Simulation summary

1. RhNi$_{3}$(10$\bar{1}$0) surface (P6$_{3}$/mmc), film thickness 8.8 Å: TM magnetic moment 0.8 μB/atom
2. K$_{2}$RuBr$_{6}$(110) surface (C2/m), film thickness 11.7 Å: HSE06 magnetic moment 0.2 μB/atom
3. Cs2MoOF5 (I4mm), (100) surface, 6.4 Å film: r2SCAN+D3(BJ) magnetic moment 0.1 μB/atom
4. Tl2MnSnCl6 (R-3), (11-20) surface, 3.7 Å film: HSE06 (remark: not the ground state) magnetic moment 0.5 μB/atom
5. Mg2MnI6 (P-31m): HSE06 magnetic moment 0.6 μB/atom
6. CrClBr2 (C2/m), sheet, 1 layer: LAK magnetic moment 0.8 μB/atom
7. V₂TiMoO₈ (Cmm2, #35): HSE06 magnetic moment 0.3 μB/atom
8. VMn3Te8 (R-3m), sheet, 1 layer: rVV10 magnetic moment 0.8 μB/atom
9. NaCrSe$_{2}$ (R3m): PBEsol+U magnetic moment 0.8 μB/atom; vs observed: NaCrSe2 (R-3m): saturation moment per atom = 0.75 μB (single crystal, in a saturating field, 2 K, SQUID magnetometry)
10. ZrFe$_{6}$Ge$_{6}$(10$\bar{1}$1) surface (P6/mmm), film thickness 3.8 Å: r²SCAN (remark: not the ground state) magnetic moment 1.2 μB/atom
11. Mn2AgAl3 (P4/mmm), (101) surface, 10.7 Å film: PBEsol magnetic moment 0.8 μB/atom
12. BaMnAs2O8 (C2/m): r²SCAN (remark: not the ground state) magnetic moment 0.2 μB/atom
13. Mn$_{3}$FePdNi$_{5}$ (Pmm2): r²SCAN (remark: doubtful: it relaxed to a cell whose proportions differ from the given one's by over 8%) magnetic moment 1.8 μB/atom
14. Ni$_{2}$Cu$_{7}$(10$\bar{1}$0) surface (P$\bar{3}$1m), film thickness 3.7 Å: PBEsol magnetic moment 0.1 μB/atom
15. inverse Heusler Fe2CoSi (F-43m), (110) surface, 5.9 Å film: r2SCAN+rVV10 magnetic moment 1.6 μB/atom
16. V2MnRu3 (P4/mmm): HSE06 (remark: not the ground state) magnetic moment 0.8 μB/atom
17. CoAuAgSn$_{2}$(11$\bar{2}$0) surface (P3m1), film thickness 4.3 Å: r²SCAN magnetic moment 0.3 μB/atom
18. MnAuO$_{3}$(100) surface (P2$_{1}$/m), film thickness 17.8 Å: GAM (remark: not the ground state) magnetic moment 0.7 μB/atom
19. Ba$_{2}$PtNi (R3m): optPBE-vdW magnetic moment 0.0 μB/atom
20. WCo$_{2}$Ni (I$\bar{4}$m2): r²SCAN magnetic moment 0.6 μB/atom
21. Co$_{2}$PdNi$_{6}$(001) surface (C2/m), film thickness 21.3 Å: r²SCAN magnetic moment 0.9 μB/atom
22. Mg$_{2}$Sc$_{2}$Co(110) surface (I4/mmm), film thickness 8.8 Å: r²SCAN magnetic moment 0.1 μB/atom
23. Fe$_{3}$Ni$_{2}$(001) surface (Pmna), film thickness 11.3 Å: r2SCAN+rVV10 magnetic moment 2.0 μB/atom
24. WCr$_{3}$, thin film exposing the (110) face, thickness ~8 Å, Fe replacing the outermost Cr atoms: r²SCAN (remark: doubtful) magnetic moment 1.0 μB/atom
25. CoAlGe (P4/nmm), (100) surface, 7.8 Å film: r²SCAN magnetic moment 0.1 μB/atom
26. FePt$_{2}$Au, thin film exposing the (11$\bar{2}$0) face, thickness ~8 Å, Ag replacing the outermost Au atoms: LDA magnetic moment 0.9 μB/atom
27. Fe$_{2}$PtAl$_{3}$ (P4/mmm): LDA magnetic moment 0.1 μB/atom
28. Fe$_{2}$Pd$_{3}$Ni, thin film exposing the (100) face, ~12 Å thick ({112} of the parent tetragonal lattice), outermost Fe replaced by Co: BLYP magnetic moment 1.2 μB/atom
29. Co$_{5}$Ag$_{3}$(100) surface (Imm2), film thickness 6.6 Å: optPBE-vdW magnetic moment 1.1 μB/atom
30. ErHCl (R-3m): rVV10 magnetic moment 0.9 μB/atom
31. PtNi$_{8}$(101) surface (I4/mmm), film thickness 12.8 Å: PBEsol magnetic moment 0.6 μB/atom
32. AlCoNiAg (Pmmm): HSE03 (remark: doubtful: it relaxed to a cell whose proportions differ from the given one's by over 8%) magnetic moment 0.4 μB/atom